Simulation summary

[DFT-PBE] Fe8Co7Ni in P4/mmm: net magnetic moment = 2.2 μB/atom
[DFT (LDA)] FeF2 in P42/mnm (remark: not the ground state): net magnetic moment = 1.3 μB/atom; vs observed: FeF2 (amorphous): saturation moment per atom = 1.3 μB (film, approximate; saturated at high field, below 21 K, magnetization)
[DFT-r2SCAN] Tm in P63/mmc: net magnetic moment = 1.1 μB/atom; vs observed: saturation moment per atom = 7.14 μB (extrapolated to 0 K)
[DFT-PBE] antiperovskite Fe3GaN, spins antiparallel between neighbouring (111) planes: net magnetic moment = 0.0 μB/atom
[DFT-PBE] RuCo in Cm: net magnetic moment = 0.2 μB/atom
[DFT (LDA)] HfVS4 in P-6m2, (0001) biaxial strain, ε = +1.6%: net magnetic moment = 0.1 μB/atom
[LDA+U] NaCoF4 in Cmmm, (001) biaxial strain, ε = -1.5%: net magnetic moment = 0.7 μB/atom
[RPBE] MnBi2S4, nanosheet: net magnetic moment = 0.7 μB/atom
[WC] 3R-AgNiO2 in R-3m, -2.4% strain applied along the [11-20] axis: net magnetic moment = 0.2 μB/atom
[PBE+U] LiCrTiO4 in Imma: net magnetic moment = 0.0 μB/atom
[DFT (LDA)] PtCo in C2/m: net magnetic moment = 1.1 μB/atom; vs observed: PtCo (CuAu type, P4/mmm): saturation moment per atom = 1 μB (0 K, ordered state)
[DFT-PBEsol] SrFeO2 in P4/mmm: net magnetic moment = 0.8 μB/atom
[DFT-PBE] MnGaAlSe4, sheet: net magnetic moment = 0.6 μB/atom
[WC] Mn2Sb in P4/nmm, FM state: net magnetic moment = 1.6 μB/atom; vs observed: Mn2Sb (P4/nmm): saturation moment per atom = 0.624 μB
[DFT-PBE] RhCo2 in P-3m1: net magnetic moment = 1.2 μB/atom
[revPBE] MnCl2 in C2/m: net magnetic moment = 0.0 μB/atom
[HSE03] CuV2S4 in Fd-3m: net magnetic moment = 0.4 μB/atom
[DFT (LDA)] FeMoPBi in P3m1, under +3.38% shear between [0001] and [1-100]: net magnetic moment = 0.0 μB/atom
[revPBE] NaCrTe2 in R-3m: net magnetic moment = 0.8 μB/atom; vs observed: NaCrTe2 (P-3m1): saturation moment per atom = 0.65 μB (single crystal, in a saturating field, 2 K, SQUID magnetometry)
[DFT-r2SCAN] CoNi2Cu2 in R3m, under 15 GPa pressure: net magnetic moment = 0.6 μB/atom
[rev-vdW-DF2] MnFeP2S6 in C2, +0.75% strain applied along the [010] axis: net magnetic moment = 0.8 μB/atom
[DFT (LDA)] Ni2Cu3Al in Pm, (001) biaxial strain, ε = -1.2%: net magnetic moment = 0.1 μB/atom
[RPBE] CrGaS2Cl2, nanosheet, at the lattice parameters of CrGaS2Br2: net magnetic moment = 0.5 μB/atom
[DFT-PBE] Ba2FeNbO6 in P4/mmm, (001) biaxial strain, ε = -1.5% (remark: not the ground state): net magnetic moment = 0.4 μB/atom